Calculated properties

Calculations on Ag2Se (silver selenide) (Pnma) with r²SCAN (remark: without LO-TO splitting) yield a highest zone-center phonon frequency of 171 cm-1.

With r2SCAN+U, we obtain for Sr3Cr2Ge3O12 garnet (remark: without LO-TO splitting) a highest zone-center phonon frequency of 796 cm-1.

Calculations on Sr3FeSbO7 (I4mm) with r2SCAN+U (remark: without LO-TO splitting) yield a highest zone-center phonon frequency of 743 cm-1.

With r²SCAN, we obtain for Sr2Sc2O5 (C2/m) (remark: has imaginary modes; without LO-TO splitting) a highest zone-center phonon frequency of 610 cm-1.

Calculations on ordered Mg0.5Cd0.5S (R-3m) with r²SCAN (remark: without LO-TO splitting) yield a highest zone-center phonon frequency of 291 cm-1.

With r²SCAN, we obtain for skutterudite Co2Ge3S3 (remark: without LO-TO splitting) a highest zone-center phonon frequency of 384 cm-1.

Calculations on Ba3Sn2P4 (P21/c) with r2SCAN+rVV10 (remark: without LO-TO splitting) yield a highest zone-center phonon frequency of 321 cm-1.

With r²SCAN, we obtain for BaCa6O(PO4)4 (R-3m) (remark: without LO-TO splitting) a highest zone-center phonon frequency of 1092 cm-1.

Calculations on In2(BF4)F (Cm) with r2SCAN+rVV10 (remark: without LO-TO splitting) yield a highest zone-center phonon frequency of 1085 cm-1.

With r2SCAN+rVV10, we obtain for SnSO4 (P-1) (remark: without LO-TO splitting) a highest zone-center phonon frequency of 1139 cm-1.

Calculations on double perovskite Sr2SmSbO6 with r²SCAN (remark: without LO-TO splitting) yield a highest zone-center phonon frequency of 729 cm-1.

With r²SCAN, we obtain for HfPtSn (F-43m) (remark: without LO-TO splitting) a highest zone-center phonon frequency of 171 cm-1.

With r2SCAN+U, we obtain for MgFeSnF6 (C2) (remark: has imaginary modes; without LO-TO splitting) a highest zone-center phonon frequency of 452 cm-1.

Calculations on Pd2NbAl (P4/mmm) with r²SCAN (remark: without LO-TO splitting) yield a highest zone-center phonon frequency of 310 cm-1.

Calculations on Bi2ScGaO6 (P21/c) with r²SCAN (remark: has imaginary modes; without LO-TO splitting) yield a highest zone-center phonon frequency of 642 cm-1.

With r2SCAN+rVV10, we obtain for W3Te4Se2 (P-6m2) (remark: without LO-TO splitting) a highest zone-center phonon frequency of 292 cm-1.

As measured, Zn2GeO4 (R-3) has a highest zone-centre phonon of 802 cm⁻¹ (micro-Raman). Calculations on Zn2GeO4 (R-3) with r²SCAN (remark: without LO-TO splitting) yield a highest zone-center phonon frequency of 797 cm-1.

With r²SCAN, we obtain for Rb4ThO4 (C2/m) (remark: without LO-TO splitting) a highest zone-center phonon frequency of 498 cm-1.

With r²SCAN, we obtain for tetragonal molybdenum digermanide (remark: without LO-TO splitting) a highest zone-center phonon frequency of 266 cm-1.

Calculations on MgInGaS4 (I-4) with r²SCAN (remark: without LO-TO splitting) yield a highest zone-center phonon frequency of 354 cm-1.

Calculations on LaYV2O8 (I-4m2) with r²SCAN (remark: without LO-TO splitting) yield a highest zone-center phonon frequency of 907 cm-1.

Calculations on Cu2Mn3O8 (C2/m) with r2SCAN+U (remark: without LO-TO splitting) yield a highest zone-center phonon frequency of 689 cm-1.

Calculations on Mn2O3F (Amm2) with r2SCAN+U (remark: without LO-TO splitting) yield a highest zone-center phonon frequency of 750 cm-1.

With r²SCAN, we obtain for NaPO3 (sodium metaphosphate) (P-1) (remark: without LO-TO splitting) a highest zone-center phonon frequency of 1293 cm-1.